First-principles data

Li2AlON (R3m)
functional: DFT (r2SCAN)
ΔH_f: -1.77 eV atom⁻¹

α-potassium tetrabromozincate
functional: r2SCAN+rVV10
cell volume per atom: 32.0 A^3/atom
experimental value: volume = 33.26 Å³/atom (291 K, diffraction)

GaAs:Zn ([Zn] = 2×10¹³ cm⁻³, ε = +0.315%)
functional: VASP (r2SCAN)
E_B: 23.9 meV
RMS radius: 4.05 nm
T_freeze-out: 33.7 K

Si: the Si(001) surface with 3 O and 2 Si added, structure e4b4a0
functional: our DFT code (PBEsol)
relative energy (starting structure = 0): -0.46 eV